Simulation summary

crystal; symmetry; system; functional; remark; result; experiment
ScAu2FeO4; C2/m, monoclinic; +1% biaxial strain parallel to (001), zero out-of-plane strain; vdW-DF-cx; -; net moment 0.0 μB per atom; -
Ti3Co2Al2; C2/m, monoclinic; biaxially strained by -0.75% in the (001) plane; PBEsol; -; "density of states within about 0.2 eV of the Fermi level 0.875 states/eV per atom; energy relative to the unstrained cell 0.893 meV/atom; mean in-plane stress, positive in tension -1.581 GPa"; -
Ba2NdIn; Fm-3m, cubic; -; PBE; -; "density of states within about 0.2 eV of the Fermi level 5.096 states/eV per atom; mean Fermi velocity 0.686 10⁵ m/s; spin polarisation near the Fermi level 82.66 %; largest spin moment on one atom 3.479 μB"; -
hexagonal GeO2; -; uniaxially strained by +1.5% along [11-20]; HSE06; -; computed smallest direct gap 5.127 eV; unstrained GeO2 (hexagonal, quartz type, P3121): band gap 6.6 eV
Na2Ag3Cl5; C2/m, monoclinic; -3% biaxial strain parallel to (100), zero out-of-plane strain; PBEsol; -; "energy relative to the unstrained cell 11.41 meV/atom; mean in-plane stress, positive in tension -3.163 GPa"; -
Ge3Si; P63mc; -; revTPSS; -; volume 22 Å³ per atom; -
K10N3I; P-6m2; -; PW91; -; energy of formation 0.0 eV per atom; -
HfZrTa2S8; P2/m, monoclinic; uniaxially strained by -3% along [010]; PBE; -; density of states within about 0.4 eV of the Fermi level 0.325 states/eV per atom; -
CrN; P6_3/mmc, hexagonal; lattice fixed to that of WN; PBEsol; -; "mean distance to the nearest neighbour 2.177 Å; mean distance from the Cr site to its 6 nearest neighbours 2.177 Å"; -
MoNbN2; I4_1/amd, tetragonal; -; LDA; doubtful: it includes the strain energy of another functional's geometry; energy of formation -0.9 eV per atom; -
GaAs; P6_3/mmc, hexagonal; at 4 GPa; SevenNet-l3i5 (machine-learned potential); -; volume 19 Å³ per atom; GaAs (F-43m) at ambient pressure: volume 22.59 Å³/atom (diffraction)
SnGeS2; -; sheet; rev-vdW-DF2; -; "mean distance to the nearest neighbour 2.500 Å; height between the outermost atoms 8.265 Å; lattice constant a 3.863 Å; lattice constant b 4.314 Å; mean distance from the S site to its 3 nearest neighbours 2.573 Å"; -
Be2MnCo; Fm-3m, cubic; -; LDA; -; net moment 0.7 μB per atom; -
Sc3BiO6; R-3, rhombohedral; ordering with R3 symmetry, 12% of pairs unlike; MACE-MPA-0 (machine-learned potential); -; bulk modulus 137 GPa; -
HfZrGe2O8; Amm2; on the lattice of HfZrTi2O8; HSE06; -; computed band gap 2.2 eV; -
HfSnO4; Cm, monoclinic; -; MACE-MPA-0 (machine-learned potential); -; volume 15 Å³ per atom; -
VAlO3; R32, rhombohedral; biaxially strained by +1% in the (0001) plane; PBEsol; doubtful: the average over energy may be far from the value at the Fermi level itself, and can even change the other way; density of states within about 0.2 eV of the Fermi level 0.490 states/eV per atom; -
KLiTaNbO6; R3, rhombohedral; -; HSE06@PBE; -; computed smallest direct gap 4.465 eV; -
tetragonal KNbO3; -; biaxially strained by -1.6% in the (001) plane; HSE06@PBE; -; computed smallest direct gap 4.499 eV; -
SnS2; -; sheet; PBE; -; electron affinity 5.5 eV; -
LuYAl2O6; P4/mmm; -; SevenNet-l3i5 (machine-learned potential); without LO-TO splitting; top optical phonon 806 cm⁻¹; -
PbBr2; P4_2/mnm, tetragonal; biaxially strained by +1% in the (001) plane; PBE; -; hole mass (harmonic mean over directions) 0.829 m_e; -
SnBi2Se2S; Imm2; -; PBE; -; density of states within about 0.2 eV of the Fermi level 0.470 states/eV per atom; -
PbZrBr6; -; sheet; PBEsol; -; electron affinity 4.2 eV; -
rhombohedral BiAlO3; R3c, rhombohedral; biaxially strained by -2.25% in the (0001) plane; PBEsol; -; volume 11 Å³ per atom; -
L10 NiFe; -; biaxially strained by +0.5% in the (001) plane; PBE; -; lowest optical phonon at the zone centre (negative if imaginary) 203.8 cm⁻¹; -
K2MnC2O6; Fdd2, orthorhombic; -; PBE+U; -; volume 16 Å³ per atom; -
PdAgCuSb; P3m1, trigonal; -; PET-OMAD-S (machine-learned potential); without LO-TO splitting; top optical phonon 203 cm⁻¹; -
GeSe; -; sheet, lattice fixed to that of GeS; PBE; -; electron affinity 3.7 eV; -
WSi2; P4/mmm, tetragonal; -; PBEsol; -; volume 16 Å³ per atom; WSi2 (I4/mmm): volume 13.48 Å³/atom (diffraction)
Hf6Ni7Ga8Al8; Fm-3m, cubic; -; PBE; -; largest spin moment on one atom 0.000 μB; -
W3Mo4; Fmmm, orthorhombic; biaxially strained by -1.6% in the (001) plane; PBE; -; computed band gap 0.0 eV; -